Simulation summary

Zn3MgO4 [Cm] was studied in PBE0, where its band gap by PBE0 equals 3.77 eV. Experiment gives Mg0.25Zn0.75O (alloy, wurtzite, P63mc) a band gap of 3.8 eV (film, 300 K, optical absorption).

Within PBE0, GaNdO3 [P6_3cm] (remark: 4f levels left out) is found to have a band gap by PBE0 of 5.03 eV. As measured, GaNdO3 (Pnma) has a band gap of 3.8 eV (single crystal).